Computed values

CoMn2O4 (I41/amd) (at 600 K) was studied in r2SCAN+U, where its lattice thermal conductivity equals 9.0 W/(m K), its isotopically pure lattice thermal conductivity equals 9.0 W/(m K), its lattice thermal conductivity in 100 nm grains equals 6.1 W/(m K), its lattice thermal diffusivity equals 2.6 mm²/s, its isochoric heat capacity equals 3.53 MJ/(m³ K) and its heat capacity weighted anharmonic linewidth percent of frequency equals 2.9.

Within r2SCAN meta-GGA, B1 yttrium(III) nitride (T = 300 K) is found to have a frequency below which heat is carried (50%) of 112 cm-1 and a frequency below which heat is carried (90%) of 295 cm-1.

Within HSE06 + SOC, p-type transport in Ba7Bi4O (C2/m, monoclinic) is found to have a Seebeck coefficient at 900 K (doping 1e+18 per cm³) of 136 μV/K, a Seebeck coefficient at 900 K (doping 1e+19 per cm³) of 503 μV/K, a Seebeck coefficient at 900 K (doping 1e+20 per cm³) of 315 μV/K and a Seebeck coefficient at 900 K (doping 1e+21 per cm³) of 112 μV/K.

Ca2PtAlO6 (P21/c, monoclinic) (T = 300 K) was studied in r2SCAN meta-GGA, where its frequency below which heat is carried in 100 nm grains (50%) equals 92 cm-1 and its frequency below which heat is carried in 100 nm grains (90%) equals 218 cm-1.

Within r2SCAN+U, La2MgVO6 (R-3) (remark: has imaginary modes; without LO-TO splitting) is found to have a highest zone-center phonon frequency of 728 cm⁻¹.

Within HSE06 hybrid DFT, free carriers (electrons) in neodymium oxytelluride (I4/mmm, tetragonal) is found to have a Seebeck coefficient at 300 K (doping 1e+18 per cm³) of -705 μV/K, a Seebeck coefficient at 300 K (doping 1e+19 per cm³) of -507 μV/K, a Seebeck coefficient at 300 K (doping 1e+20 per cm³) of -307 μV/K and a Seebeck coefficient at 300 K (doping 1e+21 per cm³) of -99 μV/K.

Within HSE06 + SOC, p-type transport in CuAu-ordered GaAs0.5P0.5 is found to have a highest power factor over relaxation time (300 K) of 9.5 ×10¹⁰ W/(m K² s), a highest power factor over relaxation time (600 K) of 33 ×10¹⁰ W/(m K² s) and a highest power factor over relaxation time (900 K) of 66 ×10¹⁰ W/(m K² s).

Ag2MgScF7 (Imm2, orthorhombic) was studied in r2SCAN meta-GGA, where its nearest neighbours (Mg–F) equals 1.94 Å, its nearest neighbours (Sc–F) equals 2.00 Å and its nearest neighbours (Ag–F) equals 2.35 Å.

Cu2HgGeTeS3 (Cm, monoclinic) was studied in r2SCAN meta-GGA, where its volume equals 21.9 Å³ per atom.

MnV2Se2S2 (C2/m, monoclinic) (T = 600 K) was studied in r2SCAN meta-GGA, where its median free path (heat carriers) equals 9.6 nm, its median speed (heat carriers) equals 2.8 km/s and its median lifetime (heat carriers) equals 3.4 ps.

Within r2SCAN + SOC, p-type transport in high-temperature monoclinic bismuth orthophosphate is found to have a Seebeck coefficient at 600 K (doping 1e+18 per cm³) of 683 μV/K, a Seebeck coefficient at 600 K (doping 1e+19 per cm³) of 485 μV/K, a Seebeck coefficient at 600 K (doping 1e+20 per cm³) of 293 μV/K and a Seebeck coefficient at 600 K (doping 1e+21 per cm³) of 141 μV/K.

Within r2SCAN meta-GGA, YNiSi3 (Cmmm, orthorhombic) is found to have an electron phonon coupling lambda of 0.49, a three lowest branches share of lambda of 30 %, a superconducting temperature of 1.3 K, a superconducting temperature anisotropic of 2.4 K, a superconducting temperature by McMillan's formula of 1.4 K and a superconducting temperature by Allen and Dynes formula of 1.4 K. In experiments on it, the electron–phonon coupling constant is 0.43 (orthorhombic Cmmm, single crystal, by McMillan's formula, specific heat and Tc) and the superconducting temperature is 1.36 K (by magnetisation, heat capacity and resistivity, on single crystals).